{"formula": "cubic LaAg", "sg": "Pm3̄m", "xc": "PET-OMAD-S (machine-learned potential)", "V/N [Å³ per atom]": 27, "experiment": "volume 26.58 Å³/atom (diffraction)"}
{"formula": "tetragonal NbRuPtTi", "sg": "P4mm", "xc": "DFT (LDA)", "V/N [Å³ per atom]": 15}
{"formula": "RhGa3", "sg": "Pm-3m", "xc": "DFT-PBEsol", "V/N [Å³ per atom]": 15, "experiment": "RhGa3 (Cmc21): volume 15.56 Å³/atom (diffraction)"}
{"formula": "hcp Cd", "xc": "DFT-PBE", "V/N [Å³ per atom]": 22, "experiment": "volume 21.59 Å³/atom (diffraction)"}
{"formula": "tetragonal BeZnS₂", "sg": "P4̄m2", "xc": "DFT (r2SCAN)", "V/N [Å³ per atom]": 17}
{"formula": "cubic Ru₃Mo", "sg": "Pm3̄m", "xc": "DFT (r2SCAN)", "V/N [Å³ per atom]": 14}
{"formula": "trigonal AlBNP", "sg": "P3m1", "case": "+2.4% biaxial strain in the (0001) plane", "xc": "DFT-PBE", "V/N [Å³ per atom]": 12}
{"formula": "trigonal Y₃Mg₂Tl", "sg": "P3̄m1", "xc": "DFT (LDA)", "V/N [Å³ per atom]": 25}
{"formula": "IrAgCu2", "sg": "P3m1", "xc": "DFT-PBE", "V/N [Å³ per atom]": 14}
{"formula": "orthorhombic FeAs₂", "sg": "Pnnm", "xc": "rSCAN", "V/N [Å³ per atom]": 15, "experiment": "volume 15.24 Å³/atom (diffraction)"}
{"formula": "zinc-blende GaP", "case": "at 2 GPa", "xc": "PBE+D3", "remark": "doubtful", "V/N [Å³ per atom]": 20, "experiment": "GaP (F-43m) at ambient pressure: volume 20.24 Å³/atom (diffraction)"}
{"formula": "NiCuIn", "sg": "I4mm", "xc": "BLYP", "V/N [Å³ per atom]": 16}
{"formula": "hexagonal LiO", "sg": "P63/mmc", "case": "at 3 GPa", "xc": "PET-MAD-S 1.6+D3(BJ) (machine-learned potential)", "V/N [Å³ per atom]": 7, "experiment": "LiO (P63/mmc) at ambient pressure: volume 8.37 Å³/atom (diffraction)"}
{"formula": "rhombohedral ZnSiN₂", "sg": "R3̄m", "case": "-0.8% biaxial strain in the (0001) plane", "xc": "DFT-PBE", "V/N [Å³ per atom]": 9}
{"formula": "rhombohedral InBPSb", "sg": "R3m", "case": "+3% biaxial strain in the (0001) plane", "xc": "DFT-PBEsol", "V/N [Å³ per atom]": 23}
{"formula": "trigonal AgCuAl", "sg": "P3m1", "xc": "optB88-vdW", "V/N [Å³ per atom]": 15}